Simulation summary

Formula  Space group  System  Theory  Remark  Result  measured
Ga6AlAs6Sb  Cm  -0.8% biaxial strain in the (001) plane  PET-OMat-S (machine-learned potential)  -  energy relative to the unstrained cell 1.056 meV/atom; mean in-plane stress, positive in tension -0.885 GPa  -
Cs5RbCl6  P2/m  -  WC  without LO-TO splitting  top optical phonon 154 cm⁻¹  -
ScV2N2Br  P-6m2  -  SCAN  -  density of states within about 0.2 eV of the Fermi level 0.700 states/eV per atom  -
Mn3Co3Ni2N2  P4mm  -  optB88-vdW  -  density of states within about 0.2 eV of the Fermi level 1.180 states/eV per atom; spin polarisation near the Fermi level -29.47 %; largest spin moment on one atom 2.491 μB  -
BiTaSe4  Cm  +2% biaxial strain in the (100) plane  PBE+D3(BJ)  -  volume 25.7 Å³ per atom  -
rock-salt germanium monoselenide  Fm-3m  -  PET-MAD-S 1.6 (machine-learned potential)  -  volume 22.4 Å³ per atom  GeSe (Pnma): volume = 22.91 Å³/atom (diffraction)
rutile SnO2  P42/mnm  +1.2% biaxial strain in the (001) plane  rigid-ion Morse (force field)  -  lowest optical phonon at the zone centre (negative if imaginary) 169.2 cm⁻¹  -
LiBe2Ge2  P4/nmm  -  PET-OMAD-S (machine-learned potential)  -  energy of formation -0.03 eV per atom  -
Ti3Sn  Fm-3m  -  r2SCAN  without LO-TO splitting  top optical phonon 250 cm⁻¹  -
CuInSn2  P-3m1  -  PET-OMat-S (machine-learned potential)  -  volume 24.5 Å³ per atom  -
titanium monophosphide  P-6m2  -  PBEsol  -  density of states within about 0.4 eV of the Fermi level 0.777 states/eV per atom; spin polarisation near the Fermi level 0.81 %; largest spin moment on one atom 0.397 μB; energy relative to the P63/mmc structure 73.34 meV/atom  -
ordered SnS1.25Se0.75  Cm  -0.8% biaxial strain in the (001) plane  HSE06@PBE  -  calculated band gap 1.14 eV  unstrained SnS1.25Se0.75 (alloy, P-3m1): optical gap = 1.71 eV (300 K, piezoreflectance)
Na3Ni3MnO8  R-3m  -  r2SCAN  -  net moment 0.40 μB per atom  -
MoRu2Al  Fm-3m  on the lattice of NbRu2Al  PBE  -  mean distance to the nearest neighbour 2.677 Å; mean distance from the Mo site to its 8 nearest neighbours 2.677 Å  -
body-centered cubic niobium metal  -  -  RPBE  -  volume 18.5 Å³ per atom  volume = 18.56 Å³/atom (diffraction)
Hf2CoNi3Si4  C222  -  WC  -  density of states within about 0.2 eV of the Fermi level 0.559 states/eV per atom; spin polarisation near the Fermi level 1.71 %; largest spin moment on one atom 0.469 μB  -